At the DFT (r2SCAN) level, Ti2Zn3Sn in P-62m shows a crystallographic density D_x of 6.51 g/cm³, an energy above the convex hull of competing phases of 135 meV atom⁻¹, an E_coh of 3.00 eV per atom and a D(E_F) of 0.39 per eV per atom.
At the r2SCAN+U level, Fe2OsO6 in P42/mnm shows a magnetic moment of 0.0 μ_B/atom.
According to DFT (r2SCAN), GaZr2MoN5 in P21/c has a magnetic moment of 0.0 μ_B/atom.
According to hybrid DFT (HSE06), AcNbO4 in P2/c has a calculated minimum vertical gap between the valence and conduction bands of 5.25 eV.
At the DFT (r2SCAN) level, the (111) surface of Nb6BiSb in Pm-3 shows a work function φ of 3.8 eV.
At the DFT (r2SCAN) level, Mg2TiNbO5N in Pbca shows a formation enthalpy of -2.8 eV per atom.
According to DFT (r2SCAN), Mg3B2N4 in P42/n has a magnetic moment of 0.0 μ_B/atom.
At the r2SCAN+rVV10 level, ScSb3S6 in Pbam shows a crystallographic density D_x of 4.26 g/cm³, an energy above the convex hull of competing phases of 16 meV atom⁻¹ and an E_coh of 3.88 eV per atom.
At the DFT (r2SCAN) level, rutile-type RuO2 (spin-paired calculation) shows a formation enthalpy of -1.2 eV per atom. In experiments on RuO2 (P42/mnm), the formation enthalpy is -305.1 kJ/mol (298 K, Kubaschewski thermochemical tables).
At the r2SCAN+rVV10 level, Ti2SnO5 in P21/c shows a formation enthalpy of -2.8 eV per atom.
At the r2SCAN+U+rVV10 level, Ni18O17(OH)2 in R-3m shows a magnetic moment of 0.0 μ_B/atom.
At the DFT (r2SCAN) level, clinopyroxene ZnSiO3 in C2/c shows a magnetic moment of 0.0 μ_B/atom.
At the DFT (r2SCAN) level, a La5RuTl2(010) slab in Pbam shows a work function φ of 2.9 eV.
At the DFT (r2SCAN) level, Ag2IrWO6 in P-1 (remark: the magnetic order is undecided) shows a magnetic moment of 0.0 μ_B/atom.
At the DFT (r2SCAN) level, WRuIr2Pt in Cm shows a V/N of 14 Å³ per atom.
At the DFT (r2SCAN) level, CuScO in P-1 (spin-paired calculation) shows a crystallographic density D_x of 5.28 g/cm³, an E_coh of 5.75 eV per atom and a D(E_F) of 0.225 per eV per atom.
At the DFT (r2SCAN) level, Ca6NbO8 in Fm-3m shows a G-modulus of 72 GPa and a Young's modulus (Y) of 177 GPa.
At the DFT (r2SCAN) level, Mn2N3 in Cmc21 shows a G-modulus of 29 GPa and a Young's modulus (Y) of 75 GPa.
According to r2SCAN+rVV10, TiAlAs2 in Pnma has a magnetic moment of 0.0 μ_B/atom.
At the DFT (r2SCAN) level, Co10Ni2Pd4N3 in I4/mmm shows a formation enthalpy of 0.0 eV per atom.
At the r2SCAN+rVV10 level, AgTaSb2Te6 in P-3 shows a formation enthalpy of -0.1 eV per atom.
According to r2SCAN+rVV10, Y2NiSnSe6 in C2/m has a crystallographic density D_x of 6.11 g/cm³, an energy above the convex hull of competing phases of 63 meV atom⁻¹ and an E_coh of 4.57 eV per atom.
According to PBEsol+DMFT at 600 K, paramagnetic, MgFeV4O12 in P2/m (double counting: following, bands: pbesol, kelvin: 600) has a DMFT band gap in the paramagnetic phase of 0.8 eV, a largest long-lived local moment along one axis in paramagnetic DMFT of 3.82 μ_B and a highest DMFT-calculated instantaneous local moment along the quantization axis of 3.86 μ_B.
At the DFT (r2SCAN) level, Tl4TiO4 in C2/m shows a magnetic moment of 0.0 μ_B/atom.
According to DFT (r2SCAN), Rb2NiSe3 in I4/mmm has a crystallographic density D_x of 3.84 g/cm³, an energy above the convex hull of competing phases of 191 meV atom⁻¹, an E_coh of 2.99 eV per atom and a D(E_F) of 0.28 per eV per atom.
At the DFT (r2SCAN) level, CuRuO3 in P2/m shows a formation enthalpy of -1.0 eV per atom.
At the DFT (r2SCAN) level, Gd2Mg2O5 in R-3m shows a crystallographic density D_x of 6.17 g/cm³, an energy above the convex hull of competing phases of 223 meV atom⁻¹ and an E_coh of 6.02 eV per atom.
According to DFT (r2SCAN), KCaGd2Y3O5Cl6 in Cm has a calculated minimum vertical gap between the valence and conduction bands of 0.68 eV.
According to DFT (r2SCAN), cubic antiperovskite Mn3CuN has a G-modulus of 99 GPa and a Young's modulus (Y) of 237 GPa.
According to a test of r2SCAN's magnetic order (no splitting calculated), Cu4O3 in I41/amd has a mean AM spin splitting at the HSE06 level of 0.000 eV.
At the r2SCAN+rVV10 level, In2AlAsP2 in Cc shows a formation enthalpy of -0.5 eV per atom.
According to DFT (r2SCAN), Cu6MgO8 in Fm-3m (remark: the magnetic order is undecided) has a maximum magnetic moment on an individual atom of 0.46 μ_B, a magnetic polarization J of 0.13 T, an absolute DOS spin polarization at E_F of 64 % and a ferromagnetic stabilization energy relative to the lowest competing magnetic order of -12 meV per magnetic atom.